Relaxed structures from a DFT study of W on Sc's site in Sc2O3 (Ia-3)

They can include metastable forms and reference structures, such as a clean host or a free molecule. Learned potentials proposed many of the starting structures, and made any amorphous part.

A periodic cell (O48Sc31W, charge -3), relaxed in r2SCAN with forces of up to 0.29 eV/Å left:
80
Lattice="0 0 -9.8336 0 9.8336 0 9.8336 0 0" pbc="T T T"
Sc 2.362 2.757 -9.759
Sc 2.348 7.822 -9.759
W 0.331 0.054 -9.542
O 3.675 1.373 -9.004
O 6.295 3.641 -8.911
O 1.353 6.17 -8.929
O 8.491 8.545 -8.932
O 8.814 1.479 -8.597
O 5.837 6.331 -8.552
O 4.01 8.507 -8.554
O 6.221 0.935 -8.451
O 0.891 3.61 -8.547
O 8.486 5.811 -8.484
O 3.613 3.995 -8.426
O 1.348 8.607 -8.055
Sc 4.939 2.458 -7.752
Sc 9.763 7.32 -7.704
Sc 2.698 0.141 -7.56
Sc 7.796 0.001 -7.44
Sc 2.078 4.929 -7.391
Sc 7.009 4.908 -7.383
Sc 0.134 2.297 -7.132
Sc 4.89 7.436 -7.033
O 8.534 3.988 -6.323
O 3.616 5.865 -6.323
O 6.215 8.912 -6.322
O 1.339 0.887 -6.177
O 3.974 1.426 -6.236
O 5.854 3.531 -6.209
O 0.917 6.258 -6.191
O 8.858 8.394 -6.177
O 8.489 1.277 -5.882
O 1.41 3.596 -5.875
O 6.289 6.215 -5.862
O 3.552 8.539 -5.823
Sc 4.897 0.009 -4.955
Sc 7.406 2.795 -4.963
Sc 2.454 2.086 -4.893
Sc 4.901 4.921 -4.931
Sc 9.83 4.868 -4.938
Sc 2.448 7.037 -4.945
Sc 7.357 7.727 -4.916
Sc 0.013 9.8 -4.917
O 6.334 1.291 -3.996
O 3.523 3.639 -3.978
O 8.432 6.192 -3.994
O 1.395 8.522 -3.968
O 0.906 1.383 -3.622
O 8.876 3.507 -3.643
O 6.2 3.982 -3.55
O 3.972 6.313 -3.635
O 5.85 8.458 -3.629
O 3.63 0.947 -3.528
O 1.285 5.836 -3.53
O 8.541 8.876 -3.522
Sc 4.913 2.46 -2.815
Sc 0.013 7.375 -2.79
Sc 7.71 4.921 -2.48
Sc 7.073 0.006 -2.449
Sc 2.797 4.923 -2.428
Sc 2.07 9.823 -2.395
Sc 9.801 2.423 -2.093
Sc 4.888 7.389 -2.107
O 1.268 3.988 -1.395
O 6.19 5.862 -1.402
O 3.64 8.904 -1.423
O 8.601 0.904 -1.338
O 5.883 1.388 -1.333
O 3.987 3.536 -1.298
O 8.863 6.305 -1.308
O 0.865 8.473 -1.288
O 1.413 1.367 -1.044
O 8.399 3.632 -0.982
O 6.322 8.543 -0.963
O 3.507 6.225 -0.937
Sc 4.927 0.001 -0.024
Sc 7.374 2.097 -0.025
Sc 4.873 4.932 -0.004
Sc 9.81 4.922 -0.023
Sc 7.377 7.046 -0.007

A periodic cell (O48Sc31W, charge -2, atomic moments summing to 1 μB), relaxed in r2SCAN with forces of up to 0.27 eV/Å left:
80
Lattice="0 0 -9.8336 0 9.8336 0 9.8336 0 0" pbc="T T T"
Sc 2.349 2.738 -9.747
W 0.107 0.204 -9.521
O 3.6 1.293 -8.952
O 8.474 8.564 -8.961
O 6.271 3.65 -8.914
O 1.38 6.188 -8.929
O 8.671 1.646 -8.603
O 5.841 6.315 -8.555
O 3.988 8.443 -8.568
O 6.177 0.926 -8.472
O 0.897 3.615 -8.543
O 8.523 5.863 -8.456
O 3.606 3.965 -8.435
O 1.36 8.738 -8.379
Sc 4.924 2.447 -7.747
Sc 9.815 7.387 -7.733
Sc 2.759 0.068 -7.462
Sc 7.796 0.04 -7.446
Sc 2.086 4.917 -7.386
Sc 7.031 4.903 -7.382
Sc 0.138 2.246 -7.169
Sc 4.915 7.402 -7.035
O 8.535 4.001 -6.309
O 3.627 5.856 -6.319
O 6.222 8.899 -6.329
O 1.366 0.834 -6.168
O 3.986 1.408 -6.224
O 5.858 3.519 -6.222
O 0.941 6.291 -6.21
O 8.895 8.399 -6.188
O 8.498 1.277 -5.87
O 1.412 3.583 -5.886
O 6.307 6.203 -5.863
O 3.535 8.54 -5.852
Sc 4.924 -0.001 -4.954
Sc 7.419 2.799 -4.967
Sc 0.005 4.873 -4.952
Sc 2.455 2.088 -4.902
Sc 4.916 4.909 -4.938
Sc 2.458 7.023 -4.928
Sc 7.378 7.724 -4.937
Sc 0 9.806 -4.913
O 6.338 1.281 -3.999
O 3.528 3.628 -3.988
O 8.458 6.208 -3.99
O 1.396 8.516 -3.94
O 0.923 1.389 -3.614
O 8.896 3.513 -3.643
O 6.212 3.975 -3.553
O 3.98 6.294 -3.639
O 5.861 8.445 -3.637
O 3.631 0.929 -3.534
O 1.29 5.843 -3.517
O 8.547 8.876 -3.51
Sc 4.912 2.455 -2.835
Sc 0.008 7.384 -2.768
Sc 7.719 4.931 -2.492
Sc 7.056 9.83 -2.455
Sc 2.797 4.882 -2.449
Sc 2.085 9.827 -2.449
Sc 9.807 2.437 -2.097
Sc 4.914 7.37 -2.129
O 1.272 3.956 -1.383
O 6.194 5.855 -1.407
O 3.621 8.869 -1.421
O 8.568 0.936 -1.332
O 5.823 1.355 -1.348
O 3.987 3.512 -1.303
O 8.878 6.315 -1.298
O 0.907 8.504 -1.215
O 1.405 1.287 -1.005
O 8.398 3.656 -0.991
O 3.51 6.194 -0.961
O 6.311 8.534 -0.966
Sc 7.29 2.153 -0.078
Sc 4.877 4.909 -0.008
Sc 9.809 4.921 -0.006
Sc 7.375 7.043 -0.002
Sc 2.434 7.723 -0.019
Sc 4.923 9.815 -0.017

A periodic cell (O48Sc31W, charge -3), relaxed in r2SCAN with forces of up to 0.16 eV/Å left:
80
Lattice="0 0 -9.8336 0 9.8336 0 9.8336 0 0" pbc="T T T"
Sc 4.865 4.91 -9.831
Sc 7.378 7.062 -9.827
Sc 2.397 7.783 -9.813
Sc 2.283 2.693 -9.704
W 0.229 0.221 -9.602
O 3.66 1.349 -8.978
O 6.281 3.644 -8.907
O 1.369 6.194 -8.923
O 8.493 8.576 -8.926
O 3.984 8.486 -8.563
O 6.196 0.914 -8.465
O 8.688 1.574 -8.534
O 0.861 3.658 -8.49
O 8.496 5.853 -8.46
O 5.833 6.333 -8.547
O 3.597 3.975 -8.418
O 1.308 8.68 -8.256
Sc 4.93 2.451 -7.754
Sc 9.787 7.35 -7.71
Sc 2.689 0.134 -7.557
Sc 7.784 0.021 -7.439
Sc 2.08 4.931 -7.385
Sc 7.016 4.907 -7.378
Sc 0.134 2.279 -7.145
Sc 4.889 7.426 -7.033
O 8.53 4.006 -6.3
O 3.626 5.86 -6.312
O 6.215 8.903 -6.328
O 1.347 0.859 -6.174
O 3.973 1.417 -6.24
O 5.857 3.524 -6.209
O 0.927 6.281 -6.191
O 8.87 8.404 -6.187
O 8.485 1.274 -5.854
O 1.416 3.596 -5.863
O 6.295 6.21 -5.856
O 3.536 8.531 -5.829
Sc 4.907 0.005 -4.97
Sc 2.45 2.081 -4.905
Sc 7.423 2.803 -4.948
Sc 0.004 4.866 -4.928
Sc 4.908 4.91 -4.926
Sc 2.456 7.018 -4.93
Sc 7.366 7.724 -4.922
Sc 0.002 9.81 -4.916
O 6.332 1.289 -4.001
O 3.522 3.628 -3.978
O 8.443 6.199 -3.98
O 1.377 8.499 -3.979
O 3.642 0.93 -3.553
O 0.911 1.371 -3.639
O 8.901 3.507 -3.622
O 3.978 6.296 -3.626
O 5.855 8.446 -3.637
O 6.209 3.979 -3.541
O 1.287 5.833 -3.503
O 8.543 8.872 -3.515
Sc 4.906 2.458 -2.819
Sc 0.008 7.379 -2.772
Sc 7.062 0.009 -2.456
Sc 7.722 4.914 -2.469
Sc 2.122 9.791 -2.48
Sc 2.802 4.89 -2.412
Sc 0.017 2.399 -2.055
Sc 4.912 7.368 -2.112
O 1.272 3.982 -1.352
O 6.197 5.856 -1.391
O 3.647 8.873 -1.431
O 8.579 0.91 -1.341
O 5.854 1.378 -1.339
O 4.005 3.536 -1.305
O 8.871 6.319 -1.292
O 0.909 8.492 -1.256
O 1.565 1.308 -1.146
O 8.403 3.647 -0.966
O 6.319 8.544 -0.965
O 3.506 6.215 -0.934
Sc 4.92 0.003 -0.025
Sc 7.349 2.126 -0.046
Sc 9.81 4.919 0

A periodic cell (O96Sc63W, charge -3), relaxed in r2SCAN:
160
Lattice="-9.8336 -9.8336 0 -9.8336 0 -9.8336 0 -9.8336 -9.8336" pbc="T T T"
W -19.354 -19.588 -19.38
O -11.168 -11.132 -18.743
O -13.815 -13.353 -18.376
O -16.038 -15.665 -18.245
Sc -11.871 -9.836 -17.259
Sc -12.656 -14.762 -17.213
Sc -9.711 -7.522 -16.96
Sc -14.735 -12.283 -16.851
O -15.678 -18.245 -16.055
O -16.03 -13.8 -16.129
O -13.459 -10.77 -16.149
O -13.799 -16.136 -16.027
O -10.792 -11.272 -15.998
O -8.49 -8.931 -16.002
O -18.237 -16.045 -15.694
O -13.352 -13.464 -15.687
O -11.18 -8.562 -15.691
Sc -9.82 -9.859 -14.756
Sc -14.741 -9.832 -14.753
Sc -9.829 -4.949 -14.775
Sc -12.286 -16.858 -14.744
Sc -14.754 -14.751 -14.745
Sc -17.211 -12.647 -14.742
Sc -12.299 -11.938 -14.746
Sc -7.362 -7.735 -14.74
O -13.339 -18.376 -13.805
O -16.13 -16.031 -13.793
O -11.225 -13.472 -13.81
O -8.434 -11.146 -13.787
O -13.342 -8.553 -13.831
O -10.782 -16.152 -13.457
O -15.685 -13.351 -13.455
O -13.821 -11.223 -13.459
O -10.757 -6.325 -13.465
O -13.462 -15.687 -13.351
O -18.367 -13.826 -13.353
O -6.198 -8.9 -13.351
O -8.891 -8.458 -13.423
O -8.544 -13.828 -13.343
O -11.119 -10.789 -13.334
Sc -14.744 -17.217 -12.644
Sc -9.829 -12.306 -12.642
Sc -16.848 -14.735 -12.268
Sc -11.945 -14.746 -12.285
Sc -12.637 -9.837 -12.3
Sc -7.723 -9.846 -12.293
Sc -2.762 -9.829 -12.267
Sc -11.938 -4.926 -12.305
Sc -9.849 -17.234 -11.917
Sc -14.77 -12.286 -11.918
Sc -4.904 -12.3 -11.95
Sc -9.824 -7.39 -11.938
O -11.083 -18.727 -11.189
O -8.56 -15.66 -11.201
O -13.467 -13.819 -11.214
O -16.008 -10.771 -11.245
O -6.197 -10.781 -11.231
O -11.105 -8.913 -11.223
O -8.536 -5.88 -11.231
O -10.789 -13.333 -11.121
O -18.769 -11.204 -11.097
O -8.89 -11.236 -11.114
O -3.991 -8.463 -11.136
O -13.77 -8.434 -11.143
O -5.844 -6.316 -11.11
O -10.768 -3.553 -11.124
O -11.246 -16.014 -10.777
O -16.146 -13.458 -10.759
O -6.308 -13.458 -10.766
O -13.331 -11.125 -10.784
O -3.518 -11.128 -10.767
O -8.427 -8.56 -10.758
O -11.228 -6.226 -10.79
Sc -2.464 -7.725 -9.85
Sc -9.842 -14.733 -9.833
Sc -12.305 -12.641 -9.824
Sc -17.289 -11.879 -9.758
Sc -7.367 -11.936 -9.831
Sc -14.744 -9.835 -9.844
Sc -9.824 -9.838 -9.83
Sc -4.907 -9.839 -9.832
Sc -12.281 -7.738 -9.838
Sc -7.367 -7.033 -9.831
Sc -9.83 -4.938 -9.835
Sc -4.933 -4.898 -9.816
Sc -12.264 -2.8 -9.831
Sc -7.478 -16.925 -9.738
O -15.976 -8.458 -8.987
O -8.441 -13.424 -8.896
O -11.22 -11.119 -8.896
O -6.312 -8.555 -8.899
O -13.349 -6.21 -8.905
O -3.536 -6.197 -8.892
O -8.457 -3.712 -8.905
O -1.05 -8.348 -8.574
O -8.931 -16.023 -8.522
O -13.82 -13.349 -8.54
O -15.651 -11.172 -8.543
O -5.855 -11.232 -8.542
O -10.748 -8.445 -8.545
O -8.892 -6.354 -8.544
O -11.156 -4.049 -8.472
O -11.132 -13.784 -8.431
O -8.538 -10.761 -8.436
O -13.411 -8.9 -8.44
O -3.653 -8.91 -8.443
O -6.21 -5.872 -8.435
O -8.494 -1.231 -8.103
Sc -9.831 -12.287 -7.727
Sc -14.73 -7.379 -7.736
Sc -4.905 -7.386 -7.734
Sc -9.891 -2.526 -7.684
Sc -16.984 -9.693 -7.564
Sc -7.727 -14.736 -7.371
Sc -11.925 -9.833 -7.372
Sc -7.013 -9.835 -7.373
Sc -7.737 -4.936 -7.377
Sc -2.801 -4.925 -7.367
Sc -9.825 -7.388 -7.013
Sc -4.945 -2.417 -7.022
O -13.443 -10.767 -6.309
O -8.537 -8.916 -6.315
O -11.115 -5.86 -6.313
O -1.289 -5.845 -6.309
O -6.21 -3.992 -6.325
O -8.895 -13.352 -6.203
O -10.766 -11.234 -6.203
O -5.853 -8.442 -6.211
O -3.976 -6.323 -6.211
O -8.902 -3.586 -6.182
O -6.31 -11.12 -5.855
O -11.22 -8.547 -5.854
O -8.44 -6.237 -5.848
O -3.528 -3.63 -5.847
O -6.273 -1.315 -5.805
Sc -2.419 -7.038 -4.952
Sc -12.289 -11.949 -4.91
Sc -14.769 -9.84 -4.949
Sc -9.819 -9.844 -4.905
Sc -7.376 -7.752 -4.901
Sc -9.822 -4.94 -4.896
Sc -4.915 -4.924 -4.922
Sc -7.366 -2.81 -4.937
O -8.437 -11.135 -3.985
O -6.315 -6.215 -3.984
O -1.388 -3.638 -3.98
O -8.915 -8.442 -3.656
O -5.849 -3.539 -3.627
O -3.964 -1.396 -3.623
O -11.111 -10.78 -3.526
O -6.2 -8.9 -3.531
O -3.62 -5.862 -3.537
Sc -9.81 -12.287 -2.774
Sc -4.92 -7.377 -2.806
Sc -7.737 -9.855 -2.396
Sc -7.024 -4.942 -2.433
O -3.623 -3.983 -1.401
O -5.84 -6.305 -1.298
O -8.389 -8.48 -1.067
Sc -4.935 -4.937 -0.004

A periodic cell (O96Sc63W, charge -2, atomic moments summing to 1 μB), relaxed in r2SCAN:
160
Lattice="-9.8336 -9.8336 0 -9.8336 0 -9.8336 0 -9.8336 -9.8336" pbc="T T T"
W -9.732 -9.635 -19.367
O -11.194 -11.097 -18.771
O -13.824 -13.357 -18.373
O -16.047 -15.695 -18.245
Sc -11.886 -9.791 -17.26
Sc -12.652 -14.743 -17.208
Sc -9.702 -7.577 -16.99
Sc -14.744 -12.278 -16.851
O -16.042 -13.799 -16.133
O -13.459 -10.764 -16.15
O -15.674 -18.255 -16.041
O -13.807 -16.136 -16.034
O -10.777 -11.258 -16.008
O -8.47 -8.984 -15.995
O -18.256 -16.068 -15.701
O -13.361 -13.46 -15.683
O -11.18 -8.551 -15.687
Sc -14.761 -14.749 -14.754
Sc -12.296 -11.928 -14.762
Sc -9.839 -4.953 -14.773
Sc -12.296 -16.858 -14.745
Sc -9.833 -14.752 -14.744
Sc -17.218 -12.646 -14.738
Sc -9.836 -9.85 -14.741
Sc -7.383 -7.737 -14.732
O -13.349 -18.381 -13.807
O -16.144 -16.033 -13.8
O -11.229 -13.461 -13.82
O -8.436 -11.14 -13.78
O -13.349 -8.544 -13.82
O -10.781 -16.146 -13.466
O -15.689 -13.355 -13.459
O -13.823 -11.219 -13.462
O -10.767 -6.313 -13.451
O -13.469 -15.687 -13.358
O -6.208 -8.902 -13.35
O -8.903 -8.446 -13.419
O -18.381 -13.808 -13.341
O -8.55 -13.827 -13.347
O -11.128 -10.785 -13.334
Sc -14.76 -17.214 -12.654
Sc -9.836 -12.299 -12.64
Sc -16.863 -14.749 -12.287
Sc -11.953 -14.733 -12.301
Sc -12.642 -9.829 -12.3
Sc -7.734 -9.839 -12.283
Sc -2.788 -9.836 -12.26
Sc -11.942 -4.915 -12.292
Sc -9.861 -17.221 -11.922
Sc -14.757 -12.284 -11.943
Sc -4.92 -12.3 -11.935
Sc -9.836 -7.378 -11.929
O -11.11 -18.715 -11.166
O -8.568 -15.695 -11.206
O -13.478 -13.809 -11.226
O -16.033 -10.774 -11.234
O -6.217 -10.785 -11.225
O -11.12 -8.899 -11.216
O -4.031 -8.474 -11.154
O -8.548 -5.86 -11.219
O -10.793 -13.335 -11.124
O -18.745 -11.171 -11.05
O -8.906 -11.229 -11.109
O -13.793 -8.437 -11.126
O -5.854 -6.312 -11.116
O -10.775 -3.528 -11.109
O -11.264 -16 -10.801
O -16.155 -13.461 -10.779
O -6.32 -13.468 -10.762
O -13.345 -11.123 -10.786
O -3.535 -11.124 -10.762
O -8.444 -8.548 -10.753
O -11.233 -6.208 -10.767
Sc -2.543 -7.672 -9.89
Sc -4.941 -14.772 -9.83
Sc -9.853 -14.741 -9.832
Sc -12.306 -12.641 -9.828
Sc -17.229 -11.937 -9.836
Sc -7.384 -11.942 -9.827
Sc -14.737 -9.839 -9.835
Sc -9.837 -9.836 -9.825
Sc -4.931 -9.839 -9.825
Sc -12.289 -7.73 -9.829
Sc -7.382 -7.02 -9.827
Sc -9.842 -4.916 -9.821
Sc -4.939 -4.896 -9.819
Sc -12.285 -2.789 -9.819
Sc -7.48 -16.928 -9.738
O -8.455 -13.434 -8.894
O -11.235 -11.119 -8.886
O -16.05 -8.53 -8.934
O -6.34 -8.547 -8.889
O -13.355 -6.205 -8.893
O -3.568 -6.178 -8.896
O -8.444 -3.666 -8.905
O -15.672 -11.211 -8.556
O -1.162 -8.212 -8.591
O -8.929 -16.039 -8.53
O -13.825 -13.343 -8.541
O -5.873 -11.232 -8.537
O -3.691 -8.895 -8.45
O -10.764 -8.441 -8.535
O -8.909 -6.323 -8.537
O -11.139 -13.793 -8.439
O -8.554 -10.766 -8.428
O -13.433 -8.9 -8.437
O -6.226 -5.854 -8.438
O -11.136 -3.981 -8.436
O -8.488 -1.089 -8.371
Sc -9.842 -12.295 -7.721
Sc -14.742 -7.377 -7.729
Sc -4.928 -7.379 -7.725
Sc -9.854 -2.442 -7.711
Sc -16.914 -9.758 -7.452
Sc -7.742 -14.75 -7.366
Sc -11.938 -9.835 -7.364
Sc -7.03 -9.834 -7.365
Sc -7.739 -4.914 -7.372
Sc -2.804 -4.93 -7.363
Sc -9.835 -7.378 -7.011
Sc -4.936 -2.437 -7.022
O -13.457 -10.77 -6.301
O -8.552 -8.905 -6.301
O -11.125 -5.856 -6.312
O -1.304 -5.827 -6.294
O -6.209 -3.982 -6.31
O -8.899 -13.357 -6.196
O -10.772 -11.23 -6.193
O -5.87 -8.436 -6.201
O -3.986 -6.318 -6.205
O -8.899 -3.538 -6.199
O -6.317 -11.118 -5.843
O -11.228 -8.546 -5.848
O -8.444 -6.215 -5.849
O -3.53 -3.625 -5.848
O -6.308 -1.291 -5.848
Sc -12.292 -11.948 -4.901
Sc -9.836 -9.838 -4.901
Sc -4.907 -9.823 -4.923
Sc -7.381 -7.732 -4.901
Sc -2.418 -7.028 -4.949
Sc -4.916 -4.921 -4.912
Sc -7.374 -2.805 -4.92
Sc -4.931 -0.005 -4.927
O -8.448 -11.128 -3.958
O -6.315 -6.208 -3.973
O -1.387 -3.624 -3.962
O -8.912 -8.437 -3.636
O -5.86 -3.532 -3.619
O -3.975 -1.395 -3.616
O -11.119 -10.771 -3.507
O -6.208 -8.895 -3.521
O -3.624 -5.857 -3.526
Sc -9.827 -12.274 -2.757
Sc -4.922 -7.372 -2.799
Sc -7.742 -9.834 -2.437
Sc -7.035 -4.944 -2.43
O -3.632 -3.981 -1.387
O -5.865 -6.323 -1.279
O -8.43 -8.542 -1.004

A periodic cell (O48Sc31W, charge -2, net moment 1 μB), relaxed in HSE06:
80
Lattice="0 0 -9.8336 0 9.8336 0 9.8336 0 0" pbc="T T T"
Sc 2.342 2.73 -9.743
W 0.096 0.191 -9.538
O 3.603 1.296 -8.953
O 6.266 3.648 -8.915
O 1.377 6.191 -8.921
O 8.464 8.553 -8.931
O 8.671 1.636 -8.593
O 5.84 6.315 -8.556
O 3.987 8.452 -8.566
O 6.181 0.93 -8.479
O 0.898 3.621 -8.539
O 8.518 5.868 -8.462
O 3.599 3.962 -8.438
O 1.354 8.733 -8.385
Sc 4.92 2.444 -7.754
Sc 9.817 7.386 -7.73
Sc 2.744 0.074 -7.472
Sc 7.801 0.042 -7.447
Sc 2.083 4.912 -7.384
Sc 7.021 4.91 -7.383
Sc 0.145 2.236 -7.178
Sc 4.91 7.406 -7.033
O 8.516 4.017 -6.298
O 3.625 5.857 -6.314
O 6.222 8.895 -6.321
O 1.37 0.835 -6.162
O 3.982 1.403 -6.233
O 5.857 3.524 -6.228
O 0.943 6.285 -6.212
O 8.897 8.404 -6.184
O 8.505 1.28 -5.87
O 1.408 3.579 -5.885
O 6.299 6.21 -5.862
O 3.536 8.531 -5.852
Sc 7.419 2.805 -4.968
Sc 0 4.872 -4.955
Sc 4.919 9.83 -4.96
Sc 2.454 2.08 -4.906
Sc 4.914 4.909 -4.937
Sc 2.461 7.015 -4.925
Sc 7.379 7.73 -4.936
Sc 0.003 9.812 -4.914
O 6.328 1.285 -4.004
O 3.531 3.623 -3.984
O 8.456 6.209 -3.985
O 1.39 8.514 -3.944
O 0.926 1.38 -3.609
O 8.897 3.516 -3.642
O 6.214 3.976 -3.555
O 3.981 6.292 -3.634
O 5.86 8.446 -3.634
O 3.629 0.93 -3.541
O 1.293 5.84 -3.523
O 8.546 8.879 -3.512
Sc 4.912 2.453 -2.837
Sc 0.01 7.382 -2.78
Sc 7.047 0 -2.458
Sc 7.725 4.926 -2.488
Sc 2.802 4.884 -2.446
Sc 2.087 9.822 -2.444
Sc 9.817 2.438 -2.098
Sc 4.913 7.37 -2.121
O 1.272 3.962 -1.378
O 6.198 5.855 -1.403
O 3.626 8.871 -1.411
O 8.557 0.957 -1.345
O 5.83 1.358 -1.347
O 3.985 3.518 -1.309
O 8.878 6.317 -1.302
O 0.935 8.483 -1.229
O 1.411 1.294 -1.013
O 8.412 3.657 -0.987
O 3.516 6.195 -0.958
O 6.313 8.534 -0.965
Sc 7.305 2.153 -0.071
Sc 4.875 4.906 -0.008
Sc 9.817 4.926 -0.003
Sc 7.374 7.037 -0.005
Sc 2.439 7.721 -0.014
Sc 4.926 9.82 -0.01

A periodic cell (O48Sc31W, charge -3), relaxed in HSE06 with forces of up to 0.12 eV/Å left:
80
Lattice="0 0 -9.8336 0 9.8336 0 9.8336 0 0" pbc="T T T"
Sc 2.359 7.819 -9.758
Sc 2.331 2.723 -9.738
W 0.332 0.081 -9.574
O 3.69 1.383 -9.003
O 6.287 3.635 -8.909
O 1.344 6.179 -8.921
O 8.486 8.544 -8.892
O 8.775 1.482 -8.554
O 6.226 0.928 -8.465
O 0.88 3.623 -8.53
O 8.48 5.822 -8.487
O 5.834 6.327 -8.546
O 4.001 8.516 -8.548
O 3.599 3.987 -8.429
O 1.34 8.606 -8.085
Sc 4.936 2.455 -7.757
Sc 9.762 7.324 -7.693
Sc 2.667 0.157 -7.59
Sc 7.787 0.008 -7.433
Sc 2.076 4.925 -7.39
Sc 7.003 4.909 -7.382
Sc 0.133 2.291 -7.141
Sc 4.884 7.436 -7.024
O 8.517 4.003 -6.302
O 3.611 5.861 -6.313
O 6.215 8.908 -6.317
O 1.337 0.89 -6.18
O 3.967 1.417 -6.248
O 5.854 3.536 -6.212
O 0.917 6.252 -6.192
O 8.855 8.407 -6.176
O 8.49 1.281 -5.871
O 1.404 3.591 -5.878
O 6.284 6.219 -5.862
O 3.57 8.513 -5.798
Sc 4.896 0.005 -4.961
Sc 7.407 2.807 -4.957
Sc 2.455 2.081 -4.904
Sc 4.903 4.922 -4.925
Sc 9.829 4.868 -4.938
Sc 2.453 7.027 -4.937
Sc 7.354 7.73 -4.914
Sc 0.009 9.812 -4.915
O 6.324 1.298 -3.997
O 3.527 3.633 -3.978
O 8.438 6.197 -3.985
O 1.373 8.512 -3.982
O 0.91 1.372 -3.632
O 8.882 3.516 -3.635
O 3.971 6.303 -3.627
O 5.855 8.459 -3.627
O 3.629 0.947 -3.547
O 6.205 3.982 -3.548
O 1.288 5.838 -3.526
O 8.54 8.874 -3.52
Sc 4.908 2.461 -2.818
Sc 0.009 7.372 -2.8
Sc 7.061 0.009 -2.454
Sc 7.713 4.923 -2.474
Sc 2.804 4.914 -2.419
Sc 2.091 9.805 -2.415
Sc 9.819 2.426 -2.097
Sc 4.896 7.381 -2.104
O 8.581 0.947 -1.371
O 1.269 3.991 -1.376
O 6.198 5.861 -1.391
O 3.657 8.896 -1.425
O 5.879 1.382 -1.336
O 3.99 3.546 -1.31
O 8.865 6.315 -1.307
O 0.933 8.442 -1.301
O 1.467 1.358 -1.104
O 8.415 3.638 -0.976
O 6.326 8.543 -0.96
O 3.517 6.223 -0.937
Sc 4.924 0.003 -0.021
Sc 7.381 2.102 -0.033
Sc 4.868 4.922 -0.005
Sc 9.818 4.928 -0.018
Sc 7.375 7.043 -0.004

A periodic cell (O48Sc31W, charge -2, net moment 1 μB), relaxed in DD-RSH-CAM with forces of up to 0.14 eV/Å left:
80
Lattice="0 0 -9.8336 0 9.8336 0 9.8336 0 0" pbc="T T T"
Sc 2.343 2.722 -9.749
W 0.106 0.193 -9.552
O 3.608 1.297 -8.947
O 6.26 3.643 -8.915
O 1.368 6.189 -8.92
O 8.457 8.55 -8.905
O 8.66 1.62 -8.575
O 3.987 8.46 -8.559
O 6.185 0.928 -8.482
O 0.898 3.618 -8.538
O 8.517 5.867 -8.471
O 5.846 6.307 -8.55
O 3.594 3.954 -8.446
O 1.357 8.724 -8.382
Sc 4.922 2.444 -7.753
Sc 9.816 7.383 -7.723
Sc 2.738 0.071 -7.47
Sc 7.795 0.037 -7.44
Sc 2.085 4.911 -7.387
Sc 7.025 4.906 -7.383
Sc 0.14 2.242 -7.18
Sc 4.909 7.403 -7.031
O 8.51 4.021 -6.284
O 3.62 5.856 -6.307
O 6.225 8.895 -6.314
O 1.364 0.844 -6.164
O 3.977 1.395 -6.238
O 5.857 3.53 -6.23
O 0.944 6.275 -6.216
O 8.89 8.411 -6.183
O 8.509 1.285 -5.872
O 1.397 3.574 -5.893
O 6.293 6.212 -5.869
O 3.549 8.528 -5.852
Sc 7.416 2.811 -4.965
Sc 9.831 4.875 -4.953
Sc 4.919 9.831 -4.954
Sc 2.454 2.082 -4.907
Sc 4.917 4.912 -4.934
Sc 2.458 7.021 -4.931
Sc 7.377 7.724 -4.931
Sc 0.003 9.811 -4.911
O 6.321 1.293 -3.998
O 3.536 3.621 -3.984
O 8.464 6.212 -3.98
O 1.381 8.511 -3.945
O 0.926 1.372 -3.612
O 8.894 3.524 -3.635
O 6.216 3.971 -3.559
O 3.974 6.289 -3.633
O 5.863 8.453 -3.632
O 3.625 0.934 -3.55
O 1.298 5.847 -3.532
O 8.541 8.879 -3.517
Sc 4.908 2.454 -2.832
Sc 0.006 7.382 -2.781
Sc 7.719 4.932 -2.488
Sc 7.046 9.832 -2.457
Sc 2.805 4.887 -2.448
Sc 2.094 9.818 -2.444
Sc 9.821 2.442 -2.101
Sc 4.919 7.37 -2.127
O 8.548 0.976 -1.354
O 1.279 3.965 -1.375
O 6.201 5.861 -1.395
O 3.631 8.866 -1.407
O 5.834 1.354 -1.35
O 3.984 3.531 -1.313
O 8.878 6.314 -1.303
O 0.956 8.474 -1.242
O 1.422 1.303 -1.034
O 8.416 3.659 -0.991
O 3.525 6.202 -0.96
O 6.31 8.531 -0.965
Sc 7.311 2.154 -0.071
Sc 4.878 4.905 -0.009
Sc 9.817 4.921 -0.007
Sc 7.376 7.036 -0.005
Sc 2.44 7.719 -0.009
Sc 4.926 9.82 -0.013
